DFT results

1. LiNbMoO₆ in No. 146: PET-OMat-S (machine-learned potential) bulk modulus 61 GPa
2. wurtzite indium antimonide in No. 186: r²SCAN bulk modulus 43 GPa; vs expt.: InSb (F-43m): bulk modulus = 46.5 GPa (300 K, from single-crystal elastic constants)
3. diamond cubic Si in Fd-3m: GGA-PBE bulk modulus 89 GPa; vs expt.: bulk modulus = 98 GPa (isothermal)
4. rock-salt InN in Fm-3m: GGA-PBE bulk modulus 162 GPa; vs expt.: bulk modulus = 170 GPa
5. Ag2PbSnS4 in C2/m: PET-OMat-S (machine-learned potential) bulk modulus 59 GPa
6. trigonal tellurium: MACE-MPA-0 (machine-learned potential) (remark: doubtful: it relaxed to a cell whose proportions differ from the given one's by over 8%) bulk modulus 42 GPa; vs expt.: bulk modulus = 23.3 GPa (298 K)
7. L12 MnZn₃ in No. 221, same cell size and shape as TiZn₃: SevenNet-l3i5 (machine-learned potential) bulk modulus 56 GPa
8. rock-salt gallium nitride in No. 225: WC bulk modulus 251 GPa; vs expt.: bulk modulus = 208 GPa (NaCl type, high-pressure phase, equation-of-state fit, high-pressure X-ray diffraction)
9. TaRuCo₂ in No. 123: GGA-PBEsol bulk modulus 283 GPa
10. ordered AlP₀.₁₂₅As₀.₈₇₅ in No. 6: GFN1-xTB (tight binding) bulk modulus 68 GPa
11. bcc iron in No. 229: GGA-PBEsol bulk modulus 224 GPa; vs expt.: bulk modulus = 168.3 GPa (bcc)
12. Heusler TiRu₂Al in No. 225: SevenNet-l3i5 (machine-learned potential) bulk modulus 181 GPa
13. anti-NiAs-type niobium nitride: MACE-MPA-0 (machine-learned potential) bulk modulus 351 GPa; vs expt.: NbN (hexagonal epsilon-NbN, P63/mmc): bulk modulus = 373.3 GPa (ceramic, 300 K, ultrasonic interferometry)
14. galena (PbS) in Fm-3m: PET-OMat-S (machine-learned potential) bulk modulus 49 GPa; vs expt.: bulk modulus = 52.88 GPa (galena, 298 K)
15. NbSiC₂ in No. 160: PET-OMat-S (machine-learned potential) bulk modulus 185 GPa
16. Pd₂IrNiGe₂ in No. 187: PET-OMat-S (machine-learned potential) bulk modulus 174 GPa
17. Mn2GaAlIn2 in P4mm: MACE-MPA-0 (machine-learned potential) (remark: not the ground state) bulk modulus 64 GPa
18. CaHfLi₂Sn₄ in No. 123: rev-vdW-DF2 bulk modulus 47 GPa
19. Mn3Fe8Co in R32: MEAM (force field) bulk modulus 170 GPa
20. PbSiGe₂ in No. 115: MACE-MPA-0 (machine-learned potential) bulk modulus 45 GPa
21. Sr2NF in R-3m: SevenNet-0 (machine-learned potential) bulk modulus 56 GPa
22. B2 MnZn: SevenNet-0 (machine-learned potential) (remark: not the ground state) bulk modulus 73 GPa
23. ordered In₀.₅Al₁.₅O₃ in No. 8: SevenNet-l3i5+D3(BJ) (machine-learned potential) bulk modulus 164 GPa
24. Sr₂PbSnO₆ in No. 225: MACE-MPA-0 (machine-learned potential) bulk modulus 129 GPa
25. HfW₂TaSi₄ in No. 6: PET-OMat-S (machine-learned potential) bulk modulus 196 GPa
26. Y₂In₃N₅ in No. 166: PET-OMat-S+D3(BJ) (machine-learned potential) bulk modulus 165 GPa
27. hcp copper in No. 194: EAM (force field) bulk modulus 130 GPa; vs expt.: Cu (Fm-3m): bulk modulus = 131 GPa (approximate)
28. Co₃RuSi₈ in No. 47: GFN1-xTB (tight binding) bulk modulus 161 GPa
29. Ba₂SrTi₃O₉ in No. 164: MACE-MPA-0+D3(BJ) (machine-learned potential) bulk modulus 181 GPa
30. NaCu2 in Fd-3m: DFT-LDA bulk modulus 84 GPa
31. NbMoN₂ in No. 164: PET-OMAD-S (machine-learned potential) bulk modulus 319 GPa
32. GaSb (gallium antimonide) in No. 71: PET-MAD-S 1.6 (machine-learned potential) bulk modulus 59 GPa; vs expt.: GaSb (zincblende, F-43m): bulk modulus = 56 GPa